pyrochlore ytterbium dititanate, +4.5% biaxial strain in (001), no Poisson relaxation
functional: PET-OMat-S+D3(BJ) (machine-learned potential)
energy relative to the unstrained cell: 62.47 meV/atom
mean in-plane stress, positive in tension: 17.73 GPa

ZnSiAs2 (zinc silicon diarsenide) (space group P4/mmm)
functional: vdW-DF
remark: doubtful: it relaxed to a cell whose proportions differ from the given one's by over 8%
density of states within about 0.2 eV of the Fermi level: 0.410 states/eV per atom
mean Fermi velocity: 9.337 10⁵ m/s

ordered Ta0.5Nb0.5N (space group P-6m2), (10-10) in-plane biaxial strain of +2.4%
functional: PBEsol
volume: 10.8 Å³ per atom

O6PbSrTi2 (space group P4/mmm)
functional: PBE
remark: doubtful
mean electron mass: 0.65 electron masses

CdS3Zn2 (space group I-4m2), (001) in-plane biaxial strain of +2%
functional: PBE
lattice constant a: 4.028 Å
lattice constant c: 16.55 Å
density: 4.199 g/cm³
mean distance to the nearest neighbour: 2.415 Å
shortest distance from Zn to its first shell of neighbours: 2.387 Å
longest distance from Zn to its first shell of neighbours: 2.391 Å

GeSiO4 (space group Cmmm), +0.75% biaxial strain in the (001) plane
functional: PBE
volume: 9.0 Å³ per atom

W2Mo2SeTe7 (space group Pm)
functional: rSCAN
remark: doubtful: it includes the strain energy of another functional's geometry
energy of formation: -0.27 eV per atom

Fe5Co4Pd (space group P4/m)
functional: RPBE
density of states within about 0.2 eV of the Fermi level: 0.901 states/eV per atom
spin polarisation near the Fermi level: -70.98 %
largest spin moment on one atom: 2.711 μB

rock-salt hafnium(III) nitride
functional: r2SCAN
volume: 11.5 Å³ per atom
experimental value: volume 11.53 Å³/atom (diffraction)

CrN2Ti (space group P4/mmm), (110) in-plane biaxial strain of +1.2%
functional: PBEsol
density of states within about 0.2 eV of the Fermi level: 0.398 states/eV per atom
mean Fermi velocity: 4.969 10⁵ m/s
spin polarisation near the Fermi level: 3.55 %
largest spin moment on one atom: 2.080 μB
energy relative to the unstrained cell: 5.009 meV/atom
mean in-plane stress, positive in tension: 7.455 GPa

ordered W0.75Mo0.25O3 (space group Amm2)
functional: PBE0@PBE
theoretical band gap: 2.60 eV

AgSe2Tl (space group I-4m2)
functional: SevenNet-l3i5 (machine-learned potential)
remark: doubtful: it relaxed to a cell whose proportions differ from the given one's by over 8%
volume: 25.9 Å³ per atom
experimental value: AgSe2Tl (P-31m): volume 28.01 Å³/atom (diffraction)

O6RuSr2Ti (space group I4/m)
functional: MACE-MPA-0 (machine-learned potential)
volume: 12.5 Å³ per atom

Ge3SiO8 (space group Immm), -1.2% uniaxial strain along [100]
functional: LDA
volume: 8.7 Å³ per atom

Ni3PtSiTi (space group P3m1)
functional: vdW-DF2
remark: doubtful: it includes the strain energy of another functional's geometry
energy of formation: -0.26 eV per atom

MnRu3 (space group P4/mmm)
functional: PET-OMat-S (machine-learned potential)
bulk modulus: 121 GPa

ordered In0.5Al1.5O3 (space group Pm)
functional: PBE
mean electron mass: 0.33 electron masses

CSe2Ti2 (space group I4/mmm)
functional: rVV10
volume: 19.8 Å³ per atom

CuW (space group P4/mmm), (001) in-plane biaxial strain of -2%
functional: PBE
density of states within about 0.2 eV of the Fermi level: 0.711 states/eV per atom
mean Fermi velocity: 5.325 10⁵ m/s

B2 TiRu (space group Pm-3m)
functional: PBE
density of states within about 0.2 eV of the Fermi level: 0.266 states/eV per atom
mean Fermi velocity: 6.598 10⁵ m/s

ordered HfW0.5Mo1.5N3 (space group P3m1), -0.8% [0001] uniaxial strain
functional: vdW-DF2
density of states within about 0.4 eV of the Fermi level: 0.413 states/eV per atom

HgBa2CoO4 (space group P4/mmm)
functional: MACE-MPA-0 (machine-learned potential)
remark: without LO-TO splitting
top optical phonon: 549 cm⁻¹

In2GaAlO6 (space group R3)
functional: WC
remark: doubtful: it includes the strain energy of another functional's geometry
energy of formation: -2.03 eV per atom

ordered SnS0.125Se0.625Te0.25 (space group Pm)
functional: rev-vdW-DF2
mean distance from the Sn site to its 3 nearest neighbours: 2.840 Å

ordered Ga0.5In0.5N (space group P4/mmm)
functional: PBEsol
elastic constant C44: 140.7 GPa
Poisson's ratio (Hill average): 0.251
longitudinal speed of sound in a polycrystal: 6.622 km/s
transverse speed of sound in a polycrystal: 3.819 km/s
elastic Debye temperature: 561.0 K

CaTiGa4 (space group P6/mmm)
functional: PET-OMat-S (machine-learned potential)
lowest optical phonon at the zone centre (negative if imaginary): -39.52 cm⁻¹

A15 SbTi3
functional: PBE
density of states within about 0.2 eV of the Fermi level: 1.720 states/eV per atom

ordered In0.5Ga0.5AlO3 (space group R3), +2% [0001] uniaxial strain
functional: r2SCAN+D3(BJ)
theoretical band gap: 4.01 eV

Hg2Mg3Te6Zn (space group P3m1)
functional: PET-MAD-S 1.6 (machine-learned potential)
remark: without LO-TO splitting
top optical phonon: 281 cm⁻¹

rock-salt strontium monosulfide, at 4.5 GPa
functional: HSE06@PBE
theoretical smallest direct gap: 3.910 eV
experimental value: SrS (NaCl structure, Fm-3m) at ambient pressure: smallest direct gap 4.83 eV (2 K, at X)

O9TlW3 (space group P6mm), (10-10) in-plane biaxial strain of -1.2%
functional: PET-OMat-S (machine-learned potential)
energy relative to the unstrained cell: 5.685 meV/atom
mean in-plane stress, positive in tension: -5.342 GPa

ordered TaNbCTe0.5S0.5 (space group Pmm2)
functional: RPBE
density of states within about 0.2 eV of the Fermi level: 0.462 states/eV per atom